Bi₂InSbTe₆, substitutional Pb impurity at the Bi site (site 1 of 2) in a sheet, 1 of 4 replaced by DFT-PBE (remark: doubtful) => work function Φ 5.10 eV
C1b MnPtSb by DFT-PBEsol => net magnetization 1.36 μB per atom [expt.: saturation moment per atom = 1.38 μB (C1b, 0 K, slowly cooled from 850 C, ordered)]
CoCuSi2 (Pmn21), (010) surface, 10.3 Å film by DFT-PBEsol => surface energy per unit area 2.03 J/m2
Li₂NbO₆Ta(11-20) surface (R-3, No. 148), 10.3 Å slab by DFT-PBE => E_vac − E_VBM 6.99 eV
Ni₂P(10-10) surface (P-62m, No. 189), 15.1 Å slab by DFT-r2SCAN (remark: doubtful: it includes the strain energy of another functional's geometry) => surface energy per unit area 1.31 J/m2
GaInSe₂ (R3m, No. 160), two-dimensional crystal, 2-layer by PBE+D3(BJ) (remark: doubtful) => E_vac − E_VBM 5.74 eV
Cs3RbBa4I12 (Pm) by vdW-DF-C09 (remark: doubtful: it includes the strain energy of another functional's geometry) => alloy formation enthalpy from the Pnma parent compounds CsBaI₃ and RbBaI₃ 0.424 meV atom⁻¹
Ga5P2As3 (Imm2) by MACE-MPA-0 (machine-learned potential) => mean atomic volume 22.5 Å^3/atom
In₂Ni(101) surface (I4/mcm, No. 140), 4.2 Å slab by DFT-PBE => mean distance to the closest neighbouring atom 2.637 Å, separation of the film's two opposite outermost atomic planes 2.445 Å, shortest interatomic distance 2.557 Å
HfO₄Sn(010) surface (Cmmm, No. 65), 6.9 Å slab by DFT-PBEsol => E_vac − E_VBM 7.58 eV
ClCrO₄Sr₂ (Pbcm, No. 57), neutral O vacancy defect (site 2 of 2), supercell size: 32 atoms by DFT-HSE06 => calculated HOMO-LUMO gap 1.615 eV, net spin magnetic moment per cell 6 μ_B, largest atomic spin magnetic moment 1.988 μ_B
Al2Cu (P-3m1), neutral Al-on-Cu antisite, 27-atom cell, Al-rich by LAK (remark: doubtful: it includes the strain energy of another functional's geometry) => E_form 0.37 eV
TaS2 (R-3m), sheet, 4 layers by rVV10 => work function Φ 5.20 eV [expt.: TaS2 (P63/mmc): work function = 5.6 eV]
Hg₄S₂SeTe (Cm, No. 8) by Stillinger-Weber (force field) => mean atomic volume 27.8 Å^3/atom
alpha-SnS (Pnma), (010) surface, 8.1 Å film by DFT (LDA) => E_vac − E_VBM 5.34 eV [expt.: SnS (Pnma): ionisation energy = 4.71 eV (single crystal, 300 K, XPS)]
TiP-type HfAs (P63/mmc), (11-20) surface, 5.6 Å film by DFT-r2SCAN (remark: doubtful: it includes the strain energy of another functional's geometry) => surface energy per unit area 1.58 J/m2
Co₂Fe₃Pt (P2/m, No. 10), substitutional Ni impurity at the Co site (14-fold site), doped with 8.33% nickel by DFT-PBE (remark: doubtful: the cells may differ in a second way, such as a distortion that only some of them made, so their differences needn't come from the stated change) => lattice parameter a 6.481 Å, unit-cell edge length b 2.774 Å, lattice parameter c 8.482 Å, average distance from the dopant site to its 14 nearest neighbors 2.689 Å, ΔV_atom/V_atom -0.103 %
CrCuS₂ (R3m, No. 160), substitutional Mn impurity at the Cr site, 1 of 7 replaced by r2SCAN+rVV10 => net spin magnetic moment per cell 22 μ_B, largest atomic spin magnetic moment 3.853 μ_B
CoPd (R-3m), (11-20) surface, 7.9 Å film by DFT-PBEsol => net magnetization 1.12 μB per atom
Cu3Se2 (Cm), Li substituting for Cu (7-fold site), 1 in 18 by optB88-vdW => DOS near E_F (about ±0.4 eV) 0.551 states/eV per atom
TiSi (Cmmm), (010) surface, 6.3 Å film by DFT (LDA) (remark: doubtful: it includes the strain energy of another functional's geometry) => surface energy per unit area 1.44 J/m2
1T-HfSe₂, two-dimensional crystal, 2-layer by MACE-MPA-0+D3(BJ) (machine-learned potential) => energy of cleavage 0.48 J/m2
C₃TaZr₂(001) surface (I4/mmm, No. 139), 20.6 Å slab by DFT-PBE => work function Φ 3.45 eV
AsBrZn₂(11-20) surface (R3m, No. 160), 6.1 Å slab by PBEsol+D3(BJ) => E_vac − E_VBM 5.22 eV
AgNaO₆Rb₂Ti₂ (C2, No. 5) by MACE-MPA-0 (machine-learned potential) => formation energy from the elements -2.33 eV atom⁻¹
AlCuHfO₆Ti (R3, No. 146) by DFT-HSE06 (remark: doubtful: it includes the strain energy of another functional's geometry) => alloy formation enthalpy from the R3 parent compounds CuAlTi₂O₆ and CuAlHf₂O₆ 12.82 meV atom⁻¹
HfS₅Se₃Sn₃ (Cm, No. 8) by PBE+D3(BJ) => density 5.480 g/cm^3, mean distance to the closest neighbouring atom 2.596 Å, lattice parameter a 12.89 Å, unit-cell edge length b 7.445 Å, lattice parameter c 5.883 Å, ∠(a, c) of the conventional cell 90.44 deg
NbTe₄W, two-dimensional crystal by DFT-PBEsol => DOS near E_F (about ±0.4 eV) 0.681 states/eV per atom
delafossite CuO₂Rh(10-10) surface, 5.3 Å slab by DFT-PBE => work function Φ 4.95 eV
Hf₂S₂SeTe (P3m1, No. 156) by r2SCAN+D3(BJ) => lattice parameter a 3.736 Å, lattice parameter c 12.45 Å
Cd₂Hg₄SSn₂Te₇ (I4/mmm, No. 139) by DFT-PBE => mean atomic volume 29.4 Å^3/atom
In6Se5S (Cm), sheet, 1 layer by PBE+D3(BJ) => calculated smallest direct gap 1.741 eV